Sm4EuNi3C in #11 was studied in r²SCAN, where its volume equals 22.3 Å³/atom.
MnI2Cl8 in P42/n was studied in r2SCAN+U+rVV10, where its volume equals 30.3 Å³/atom.
Within r²SCAN, TbVO3 in Pnma is found to have a volume of 11.3 Å³/atom.
Ni11Sb in #164 was studied in GGA-PBEsol, where its volume equals 11.1 Å³/atom.
Within r²SCAN, Sr8Ru4WTeO24 in #12 is found to have a volume of 12.8 Å³/atom.
LaCo2AlO5 in P21/c was studied in r2SCAN+U, where its volume equals 11.7 Å³/atom.
Within r2SCAN+rVV10, CsGa3Te8Cl12 in #1 is found to have a volume of 33.3 Å³/atom.
LaGeP2 in #1 was studied in r2SCAN+rVV10, where its volume equals 22.3 Å³/atom.
Within r²SCAN, CaCr2Bi2 in I4/mmm is found to have a volume of 26.1 Å³/atom.
Within r²SCAN, TiWN3 in #12 (spin-paired calculation) is found to have a volume of 10.2 Å³/atom.
Within r²SCAN, LiMoO3 in R3c is found to have a volume of 10.2 Å³/atom.
When ScFe6Ga6 (Immm) is measured, the volume is 13.99 Å³/atom (diffraction). ScFe6Ga6 in #71 was studied in r²SCAN, where its volume equals 13.8 Å³/atom.
Within r2SCAN+rVV10, MnAg6O2 in #164 is found to have a volume of 14.7 Å³/atom.
Experimentally, LuCuS2 (Pnma) has a volume of 20.06 Å³/atom (diffraction). Within r2SCAN+rVV10, LuCuS2 in #14 is found to have a volume of 17.6 Å³/atom.
MgCdZnO3 in #4 was studied in r²SCAN, where its volume equals 13.1 Å³/atom.
Within r2SCAN+U, Cu5FeRh6O13 in P21 is found to have a volume of 11.5 Å³/atom.